Simulation summary

According to PET-OMAD-S (machine-learned potential), CdSSeSn in R3m (on the lattice of SnGeSSe) (remark: without LO-TO splitting) has a top optical phonon of 198 cm⁻¹. At the DFT-PBE level, InAlAsSb in Pmm2 (on the lattice of InAlPSb) shows a bulk modulus of 64 GPa. According to PBE+U, CoF6KZn in C2/m has a largest spin moment on one atom of 3.250 μB. At the DFT-r2SCAN level, Ag2Al2CoTi in Amm2 (remark: doubtful: it includes the strain energy of another functional's geometry) shows an energy of formation of -0.05 eV per atom. According to rigid-ion Morse (force field), ordered Ba0.5Sr0.5O in R-3m (+0.75% shear strain between [0001] and [11-20]) has an energy relative to the unstrained cell of 0.168 meV/atom and a shear stress of 0.383 GPa. At the DFT-PBEsol level, CMoSiW in P3m1 shows a density of states within about 0.2 eV of the Fermi level of 0.344 states/eV per atom, a mean Fermi velocity of 4.461 10⁵ m/s, a Drude plasma energy (mean over directions) of 3.979 eV, a Drude plasma energy (in the basal plane) of 3.532 eV, a Drude plasma energy (along c) of 4.749 eV and a resistivity times mean free path, ρλ (mean over directions) of 15.49 10⁻¹⁶ Ω m². According to PBEsol+D3(BJ), TlGaPAs in P3m1 has a calculated band gap of 0.00 eV. According to DFT-PBEsol, AsBaCdF in P4/nmm has a volume of 22.6 Å³ per atom. Experiment gives Ag (Fm-3m) a shear modulus of 30.3 GPa (293 K, isotropic aggregate) and a Young's modulus of 82.7 GPa (293 K, isotropic aggregate). According to GFN1-xTB (tight binding), 4H-elemental silver in P63/mmc has a shear modulus (Hill average) of 25.39 GPa, a Young's modulus (Hill average) of 70.84 GPa, an elastic constant C11 of 146.4 GPa, an elastic constant C12 of 98.69 GPa, an elastic constant C13 of 90.56 GPa and an elastic constant C33 of 160.1 GPa. At the r²SCAN+rVV10 level, ordered W0.5Mo0.5Te0.5Se1.5 in P1 (+1% uniaxial strain along [001]) shows a volume of 22.1 Å³ per atom. At the DFT-PBEsol level, Chevrel-phase Mo6PbS8 (-1.2% biaxial strain in the (0001) plane) (remark: doubtful) shows a density of states within about 0.4 eV of the Fermi level of 0.456 states/eV per atom. At the DFT-PBEsol level, filled skutterudite Fe4LaP12 (+1% biaxial strain in the (001) plane, other dimensions held) shows an energy relative to the unstrained cell of 3.495 meV/atom and a mean in-plane stress, positive in tension of 4.130 GPa. According to DFT-PBE, C14 Fe2Ti (+1.2% uniaxial strain along [0001]) (remark: doubtful) has a net moment of 0.86 μB per atom. At the r²SCAN+rVV10 level, Ba2HfMnO6 in P4/mmm (remark: not the ground state) shows a largest spin moment on one atom of 2.514 μB. At the DFT-PBE level, KMgSb in P4/nmm (-4.5% biaxial strain in the (110) plane, other dimensions held) shows a hole mass (harmonic mean over directions) of 0.501 m_e, an energy relative to the unstrained cell of 26.04 meV/atom and a mean in-plane stress, positive in tension of -3.217 GPa. At the PBE+D3(BJ) level, W2Re2Se7Te in Pm shows a volume of 20.4 Å³ per atom. According to PBE+D3(BJ), SbB5N6 in R32 has an energy of formation of -0.44 eV per atom. At the DFT-PBEsol level, ordered AlP0.5As0.5 in P3m1 shows a volume of 21.7 Å³ per atom. According to DFT-PBE, CSnTeZn in I212121 (+2% biaxial strain in the (001) plane, other dimensions held) has an energy relative to the unstrained cell of 8.147 meV/atom and a mean in-plane stress, positive in tension of 2.834 GPa. At the PBE+D3(BJ) level, CdSnO2 in P4mm shows a volume of 17.1 Å³ per atom. According to DFT (LDA), AgGeMnPt in F-43m (on the lattice of MnCoAgGe) has a net moment of 0.93 μB per atom. According to DFT (LDA), CsK2 in P63/mmc (-3% biaxial strain in the (0001) plane, other dimensions held) has a calculated band gap of 0.00 eV. According to DFT-PBE, ordered Sr0.5Ca0.5CuO2 in I4/mmm has a volume of 12.8 Å³ per atom. At the DFT (LDA) level, half-Heusler FeNiSb (remark: not the ground state) shows a volume of 15.6 Å³ per atom. According to PET-MAD-S 1.6 (machine-learned potential), Li3Al in I4/mmm has a volume of 17.0 Å³ per atom. Measurements on BaZrO3 (Pm-3m) find a density of 6.24 g/cm³ (cubic perovskite) and a = 4.192 Å (cubic perovskite, powder, 300 K, X-ray diffraction). According to DFT-PBEsol, cubic BZO has a density of 6.265 g/cm³, a mean distance to the nearest neighbour of 2.266 Å, a lattice constant a of 4.185 Å and a mean distance from the Ba site to its 12 nearest neighbours of 2.959 Å. According to AM05, CoLi6MnN4 in I222 (-1.5% biaxial strain in the (001) plane) (remark: doubtful) has a density of states within about 0.4 eV of the Fermi level of 0.386 states/eV per atom. In experiments on CoFe (Pm-3m) at ambient pressure, the volume is 11.66 Å³/atom (diffraction). According to EAM (force field), CoFe in Pm-3m (at 6 GPa) has a volume of 11.0 Å³ per atom. According to DFT-PBEsol, In2Ga2As3Sb in R3m has a calculated band gap of 0.00 eV. According to DFT-PBE, KMoS2 in P-1 (+2% uniaxial strain along [100]) (remark: doubtful) has a hole mass (harmonic mean over directions) of 2.347 m_e. At the WC level, BiFeLiNbO6 in Pm shows a net moment of 0.50 μB per atom. According to DFT-PBEsol, HfRe3VZr in P63mc (-1.5% biaxial strain in the (0001) plane) has a density of states within about 0.4 eV of the Fermi level of 0.800 states/eV per atom, an energy relative to the unstrained cell of 10.74 meV/atom and a mean in-plane stress, positive in tension of -7.034 GPa.